Computed values

GaAlN2 (P3m1) (-1% biaxial strain in the (0001) plane) was studied in DFT-PBE, where its atomic volume equals 11.0 Å³ per atom. Within WC, rock-salt ScN (Fm-3m) is found to have a K0 of 214 GPa. Experimentally, it has a bulk modulus of 221 GPa (powder, synchrotron XRD in a diamond anvil cell to 53.9 GPa). Within PBE+D3(BJ), MoW3S8 (Imm2) ((001) in-plane biaxial strain of +1.6%) is found to have a unit-cell parameter a of 3.203 Å, a cell parameter along the b axis of 24.61 Å, a unit cell dimension c of 5.439 Å, a density ρ of 7.002 g cm⁻³, an avg. NN distance rNN of 2.402 Å and a shortest Mo–X distance (X in the first shell) of 2.403 Å. Within PBE+D3(BJ), Sb2GeO5 (Imm2) is found to have a density ρ of 5.162 g cm⁻³, an avg. NN distance rNN of 1.929 Å, a unit-cell parameter a of 3.378 Å, a cell parameter along the b axis of 4.923 Å, a unit cell dimension c of 15.32 Å and a mean bond length between the Ge site and its 3 nearest neighbours of 1.701 Å. Cs2RbMnF6 (I4/mmm) was studied in DFT-r2SCAN, where its largest atomic spin magnetic moment equals 3.740 Bohr magnetons. InB3Al2N6 (P3m1) was studied in SevenNet-0 (machine-learned potential), where its E_f equals -0.61 eV per atom. Within PET-OMAD-S (machine-learned potential), Nb2WMo2 (R-3m) (-2% biaxial strain in the (0001) plane) is found to have a strain energy per atom of 10.67 meV atom⁻¹ and an average in-plane stress (tensile positive) of -5.304 GPa. Within DFT-PBEsol, open-framework Si (Si24) is found to have a unit-cell parameter a of 3.825 Å, a cell parameter along the b axis of 10.70 Å, a unit cell dimension c of 12.65 Å, a density ρ of 2.163 g cm⁻³, an avg. NN distance rNN of 2.339 Å and a shortest Si–X distance (X in the first shell) of 2.335 Å. Experimentally, it has a = 3.818, b = 10.692, c = 12.637 Å (powder X-ray diffraction, on the paper's own axes) and a density of 2.163 g/cm³ (Si24). Li3Fe3TeO8 (R-3m) (under uniaxial strain of +1.6% in the [0001] direction) was studied in DFT-PBEsol, where its atomic volume equals 10.4 Å³ per atom. SrAlSnH (P3m1) was studied in DFT-r2SCAN, where its atomic volume equals 22.4 Å³ per atom. Within GFN1-xTB (tight binding), Pb4SnSe5 (I4/mmm) is found to have an atomic volume of 25.2 Å³ per atom. Ti3VO8 (P-4m2) (under uniaxial strain of +1.6% in the [001] direction) was studied in DFT-PBE, where its atomic volume equals 11.6 Å³ per atom.